Simulation summary

Within PET-OMat-S (machine-learned potential), orthorhombic MoSi6W2 (C222) (+2.4% biaxial strain in the (100) plane, other dimensions held) (remark: without LO-TO splitting) is found to have a highest zone-center phonon frequency of 379 cm-1.

hexagonal MoN2Ta (P6_3/mmc) was studied in DFT-PBE, where its volume equals 10.5 Å³/atom.

Within HSE06@PBE, a two-dimensional crystal of Hf2Se6Zr is found to have an electron affinity of 4.61 eV.

Within DFT (LDA), WMoS2Se2 (Pm) (-3% biaxial strain in the (001) plane) (remark: doubtful) is found to have a mean electron effective mass of 0.45 m_e.

Within DFT-PBE, rhombohedral ordered SnS0.5Se0.5 (R-3m) (-1.5% biaxial strain in the (11-20) plane, other dimensions held) is found to have an energy relative to the unstrained cell of 4.896 meV/atom and a mean in-plane stress, positive in tension of -1.996 GPa.

cubic NaH (sodium hydride) (Fm-3m) (-2.4% uniaxial strain along [001]) was studied in DFT-PBEsol (remark: without LO-TO splitting), where its highest zone-center phonon frequency equals 614 cm-1. Experimentally, unstrained NaH (Fm-3m) has a highest zone-centre phonon of 500.3 cm⁻¹ (powder, zone-centre TO phonon).

brookite titania (+0.8% biaxial strain in the (010) plane) was studied in PET-MAD-S 1.6 (machine-learned potential), where its volume equals 10.8 Å³/atom. Experiment gives unstrained TiO2 (Pbca) a volume of 10.72 Å³/atom (diffraction).

trigonal ordered Sc0.5Ga0.5N (P3m1) (on the lattice of InGaN2) was studied in DFT-PBE, where its elastic constant C33 equals 198.9 GPa, its elastic constant C44 equals 45.91 GPa, its Poisson's ratio (Hill average) equals 0.287, its longitudinal speed of sound in a polycrystal equals 6.807 km/s, its transverse speed of sound in a polycrystal equals 3.722 km/s and its elastic Debye temperature equals 513.9 K.

In3GaAs2Sb2 (P-4m2) was studied in MACE-MPA-0+D3(BJ) (machine-learned potential), where its bulk modulus equals 52 GPa.

A two-dimensional crystal of BiMnScTe4 was studied in RPBE, where its net magnetic moment equals 0.71 μB/atom.

Within GFN1-xTB (tight binding), bcc titanium (at 2 GPa) is found to have a volume of 17.5 Å³/atom. When Ti (Im-3m) at ambient pressure is measured, the volume is 17.68 Å³/atom (298 K, diffraction).

orthorhombic Lu3O7Ta (C222_1) was studied in DFT (r2SCAN) (remark: doubtful: it includes the strain energy of another functional's geometry), where its formation energy equals -3.70 eV/atom.

orthorhombic ordered ZrSn0.5Ge0.5O4 (Cmm2) was studied in DFT-PBEsol (remark: doubtful), where its formation energy equals -2.57 eV/atom.

monoclinic ordered In0.5Sc0.25Al0.25N (Cm) (-1% uniaxial strain along [100]) was studied in DFT (r2SCAN), where its volume equals 13.9 Å³/atom.

AlAs (aluminium arsenide) was studied in DFT-PBE, where its static dielectric constant equals 11.6. Experiment gives it a static permittivity of 10.1 (zincblende, 300 K).

Within PBE+D3(BJ), trigonal Pt3S2Se4 (P-3m1) (-0.75% uniaxial strain along [11-20]) is found to have an energy relative to the unstrained cell of 0.458 meV/atom and a uniaxial stress, positive in tension of -1.052 GPa.

Within optB86b-vdW, TaWO4 (P-6m2) (+1.5% biaxial strain in the (0001) plane) is found to have a density of states within about 0.2 eV of the Fermi level of 0.493 states/eV per atom.

Within DFT-PBEsol, orthorhombic Fe2Ni4PdPt (Amm2) (-1% uniaxial strain along [001]) is found to have a volume of 11.9 Å³/atom.

Within PBE+D3, rhombohedral ordered Sn0.2Si0.8C (R3m) (-0.5% biaxial strain in the (0001) plane) is found to have a hole mass (harmonic mean over directions) of 0.612 m_e.

Within DFT (r2SCAN), monoclinic CdIn2Mg2O8Si (Cm) (-1.6% biaxial strain in the (001) plane) (remark: doubtful) is found to have a hole mass (harmonic mean over directions) of 2.311 m_e.

Within DFT-PBE, C14 Fe2Hf (+2.25% uniaxial strain along [0001], other dimensions held) (remark: doubtful) is found to have a density of states within about 0.4 eV of the Fermi level of 0.853 states/eV per atom and an energy relative to the unstrained cell of 5.820 meV/atom.

Within DFT-PBE, orthorhombic ordered In0.5Ga0.25Al0.25P (Fmm2) is found to have a density of 3.985 g/cm³, a mean distance to the nearest neighbour of 2.431 Å, a lattice constant a of 8.094 Å, a lattice constant b of 16.22 Å, a lattice constant c of 11.43 Å and a mean distance from the P site to its 4 nearest neighbours of 2.482 Å.

Within DFT (LDA), hexagonal S2Te2TiW (P-6m2) is found to have a net magnetic moment of 0.00 μB/atom.

trigonal SSeZr (P-3m1) was studied in PBE+D3(BJ) (remark: doubtful), where its static dielectric constant equals 45.6.